Calculated properties

## Lu2S3 in Pnma, no. 62, on the lattice of Bi2S3
HSE06+D3(BJ) results
computed minimum direct band gap: 2.743 eV

## wolframite-type GaNbO4
evGW@r2SCAN results
computed minimum direct band gap: 5.430 eV

## AsF3 in P63/mmc, no. 194
HSE03 results
computed minimum direct band gap: 4.686 eV
directionally averaged hole effective mass (harmonic mean): 1.291 m_e
median of the optical transition energies: 7.564 eV

## CrVO4-type GaPO4 in Cmcm
PBEsol results
computed minimum direct band gap: 3.426 eV
lab value: GaPO4 (P3121): band gap = 7.1 eV

## Cd3Zn3S2Se4 in Pm, no. 6
HSE06 results
computed minimum direct band gap: 1.763 eV

## RbCdCl2Br in P4/mmm, no. 123
evGW@r2SCAN results
computed minimum direct band gap: 5.089 eV

## orthorhombic PbO, +2.4% biaxial strain in the (100) plane
HSE06 results
computed minimum direct band gap: 3.261 eV
lab value: unstrained PbO (P4/nmm): smallest direct gap = 2.84 eV (300 K, optical absorption)

## Ge4SSeTe2 in C2/m, no. 12, on the lattice of Sn4SSeTe2
PBEsol results
computed minimum direct band gap: 0.395 eV

## CdNb2O6 in C2/m, no. 12, -1.2% biaxial strain in the (001) plane
DSH results
computed minimum direct band gap: 5.934 eV
median of the optical transition energies: 10.27 eV

## YTa3O9 in Pnma, no. 62
HSE06 results
computed minimum direct band gap: 4.309 eV

## CsNaOsO4 in I-4, no. 82, +2% uniaxial strain along [001], other dimensions held
PBEsol results
computed minimum direct band gap: 1.199 eV

## NaCl in R3m, no. 160, -1.5% biaxial strain in the (11-20) plane
PBEsol+D3 results
computed minimum direct band gap: 4.882 eV
lab value: unstrained NaCl (rocksalt, Fm-3m): band gap = 8.4 eV (80 K, direct, Γ15(3/2)-Γ1 interband threshold, optical absorption)

## Cs3TaS4 in I-42m, no. 121
HSE06 results
computed minimum direct band gap: 3.657 eV
directionally averaged hole effective mass (harmonic mean): 2.314 m_e

## Ba3Sc2Bi4 in C2/m, no. 12, -0.75% biaxial strain in the (100) plane
HSE06 results
computed minimum direct band gap: 1.011 eV

## Ga2BNP2 in Cm
r2SCAN+rVV10 results
computed minimum direct band gap: 0.931 eV

## Cu3PSe4 in Pmn21, no. 31, +3% uniaxial strain along [100]
evGW0@r2SCAN results
remark: doubtful: the result may owe much to the strain of another method's geometry
computed minimum direct band gap: 0.597 eV
lab value: unstrained Cu3PSe4 (Pmn21): band gap = 1.4 eV (powder, 295 K, diffuse reflectance)